DFT results

titanium dioxide(B) (C2/m) / MACE-MPA-0 (machine-learned potential) / volume: 12.3 Å³/atom; vs experimental value: TiO2 (P42/mnm): volume 10.38 Å³/atom (diffraction)
Cu3ISn2N (R3m), on the lattice of Ni3ISn2N / DFT-PBEsol / mean nearest-neighbor separation: 2.137 angstrom / mean radius of the first coordination shell around the copper site: 1.911 angstrom
palladium selenide (Pd4Se) (P-42_1c), uniaxial strain ε = +0.5% along [001] / DFT-PBEsol / theoretical electronic band gap: 0.00 eV; vs experimental value: unstrained Pd4Se (P-421c): band gap 0 eV (a metal, no gap)
Sc2Ge2Te5 (P-3m1), +2% uniaxial strain along [1-100] / PBEsol0 / theoretical electronic band gap: 1.60 eV
PbSi4C5 (I-4) / DFT-PBE / volume: 11.8 Å³/atom
cobalt nickel silicide (CoNi3Si4) (Pmc2_1), biaxially strained by +0.8% in the (001) plane / SevenNet-l3i5 (machine-learned potential) / strain energy per atom: 0.774 meV atom⁻¹ / mean in-plane normal stress in the tension-positive convention: 1.276 GPa
ordered In0.75Ga0.25S, ultrathin sheet / DFT-PBEsol (remark: doubtful) / hole effective mass (harmonic mean over directions): 3.947 m0
ordered Si0.5Ge0.5O2 (P-42_1m) / DFT-PBE / formation energy per atom: -2.09 eV per atom
dhcp aluminum / DFT-PBEsol / incompressibility: 82 GPa; vs experimental value: Al (fcc, Fm-3m): bulk modulus 72.2 GPa (298 K)
ordered Ge0.125Si0.875C (Cm) / TPSS / hole effective mass (harmonic mean over directions): 0.700 m0
lanthanum lutetium aluminum oxide (LaLuAl2O6) (I-42m) / DFT-PBE / hole effective mass (harmonic mean over directions): 1.113 m0
Ti3VWC5 (R3m) / PET-OMat-S (machine-learned potential) / incompressibility: 269 GPa
scandium gallium aluminum nitride (Sc2GaAlN4) (P4/mmm) / DFT-PBEsol / incompressibility: 217 GPa
Li-Bi compound LiBi (P4/mmm), external pressure of 2 GPa / CHGNet 0.3.0 (machine-learned potential) (remark: without LO-TO splitting) / highest optical phonon frequency at Γ: 183 1/cm
ordered In0.5Ga1.5O3 (Cm), biaxially strained by +1.5% in the (001) plane / DFT-PBE (remark: doubtful) / hole effective mass (harmonic mean over directions): 1.609 m0
ditungsten carbide (Pnnm) / DFT-PBEsol / volume: 12.3 Å³/atom
Ag2TaNbO6 (R3), +1.6% biaxial strain in the (11-20) plane / CHGNet 0.3.0 (machine-learned potential) / strain energy per atom: 3.027 meV atom⁻¹ / mean in-plane normal stress in the tension-positive convention: 2.342 GPa
LuGe2 (Cmmm), -2% biaxial strain in the (100) plane / DFT-r2SCAN / volume: 19.5 Å³/atom
Al2GeO5 (Pnma) / DFT-PBE (remark: doubtful) / hole effective mass (harmonic mean over directions): 3.526 m0
Pb3S2Se (I4/mmm), +1% biaxial strain in the (001) plane, other dimensions held / HSE06@PBE / theoretical minimum direct energy gap: 0.619 eV
TiTa2NbN4 (R3m) / DFT (LDA) / N(E) within ~0.2 eV of EF: 0.435 states/eV per atom
MoOS (P4/nmm) / DFT (LDA) / formation energy per atom: -1.12 eV per atom
diopside (calcium magnesium metasilicate), (001) plane strained biaxially by +2%, remaining dimensions unchanged / rigid-ion Morse (force field) / strain energy per atom: 6.392 meV atom⁻¹ / mean in-plane normal stress in the tension-positive convention: 4.227 GPa
Cs4ZrSnI12 (R-3m), +2.25% biaxial strain in the (11-20) plane, other dimensions held / rev-vdW-DF2 / CBM effective mass: 0.51 m0
LiAgCS3 (Cc) / DFT-PBEsol / formation energy per atom: -0.21 eV per atom
InGaN2 (P3m1), -1.2% uniaxial strain along [0001] / AM05 / volume: 13.4 Å³/atom
orthorhombic perovskite barium titanate, biaxially strained by -1.2% in the (001) plane / rigid-ion Morse (force field) (remark: doubtful) / strain energy per atom: 4.090 meV atom⁻¹ / mean in-plane normal stress in the tension-positive convention: -4.351 GPa
indium aluminum gallium selenide (In3Al2GaSe6), ultrathin sheet, uniaxial strain of +2.25% parallel to the shortest primitive vector / CHGNet 0.3.0 (machine-learned potential) / strain energy per atom: 0.970 meV atom⁻¹ / uniaxial stress (tension positive): 0.459 N/m
Mg-Ni-Ga compound MgNi2Ga (Fm-3m) / PET-OMat-S (machine-learned potential) / volume: 12.9 Å³/atom
vanadium manganese oxide (VMn3O8) (R-3m), uniaxial strain ε = +0.75% along [11-20] / PBE+D3(BJ) (remark: doubtful: the average over energy may be far from the value at the Fermi level itself, and can even change the other way) / spin polarization around the Fermi energy: 35.92 %
Zn6GaAl3O12 (Cm), +2% uniaxial strain along [001], other dimensions held / DFT-PBE / mean nearest-neighbor separation: 1.961 angstrom / minimum first-shell distance around Al: 1.801 angstrom / distance from aluminum to the furthest atom in its first coordination sphere: 2.093 angstrom
V3Co3SnGeSi2 (Pm), keeping the Mo3Co3SnGeSi2 lattice / DFT-PBEsol (remark: doubtful) / N(E) within ~0.2 eV of EF: 0.960 states/eV per atom / spin polarization around the Fermi energy: 14.96 % / maximum local spin moment: 0.629 Bohr magnetons